First-principles data

We ran HSE06 on As_P in wurtzite-derived Mg₂PN₃ (doped with 12.5% arsenic) and found that its calculated largest spacing between adjacent energy levels near the Fermi level is 4.921 eV and its calculated HOMO-LUMO energy gap ΔEHL is 4.921 eV. Experimentally, undoped Mg2PN3 (Cmc21) has an optical gap of 5.0 eV (at an unstated temperature, by diffuse reflectance spectroscopy). We ran r2SCAN on a neutral Te vacancy (next to 4 Hg) in Hg3ZnTe4 [Amm2] (32-atom cell) and found that its average nearest-neighbor outward relaxation at the defect site is -0.206 angstrom and its max. displacement of host atoms is 0.953 angstrom.